Computed values

| crystal | symmetry | case | theory | remark | volume per atom [A^3/atom] | measured |
|---|---|---|---|---|---|---|
| strontium calcium titanium oxide (SrCaTi2O6) | I-42m | (001)-plane biaxial strain: +1.6% | DFT (PBEsol) | - | 11.7 | - |
| Sc8P3I3 | C2/m | -1.5% uniaxial strain along [001] | r2SCAN meta-GGA | - | 23.6 | - |
| intermetallic Na9Ga4 | Cmcm | - | PET-OMat-S (machine-learned potential) | - | 26.9 | - |
| cadmium magnesium sulfide (CdMgS2) | P3m1 | - | DFT (PBE) | - | 24.6 | - |
| intermetallic WMo7 | P2/m | (100)-plane biaxial strain: +1.6% | DFT (PBE) | - | 16.1 | - |
| zinc-blende germanium carbide | F-43m | - | r2SCAN meta-GGA | - | 11.9 | - |
| hafnium cobalt boride (HfCo3B2) | P6/mmm | - | DFT (PBEsol) | - | 10.0 | volume = 10.27 Å³/atom (diffraction) |
| intermetallic WNb2Mo3Co7 | R3m | - | r2SCAN meta-GGA | doubtful | 13.2 | - |
| intermetallic CuIn | R-3m | under 10 GPa pressure | r2SCAN meta-GGA | - | 16.1 | - |
| potassium manganese phosphide (KMnP) | P4/nmm | - | PET-OMat-S (machine-learned potential) | not the ground state | 25.8 | volume = 22.77 Å³/atom (diffraction) |
| SnSiO4 | Pc | +1% uniaxial deformation along [010] | PET-MAD-S 1.6 (machine-learned potential) | - | 17.4 | - |
| SnSi3O8 | C2/m | (010)-plane biaxial strain: -1% | rigid-ion Morse (force field) | - | 9.1 | - |
| vanadyl molybdate | Amm2 | - | vdW-DF-C09 | - | 12.3 | VMoO5 (P4/n): volume = 13.30 Å³/atom (diffraction) |
| Al2CS | R3m | (0001)-plane biaxial strain: -2% | DFT (PBEsol) | - | 14.9 | - |
| InGa2AlO6 | R3 | R3 order with 46% unlike pairs | DFT (PBEsol) | - | 10.1 | - |
| WMn2P12 | C2/c | - | DFT (PBE) | - | 14.5 | - |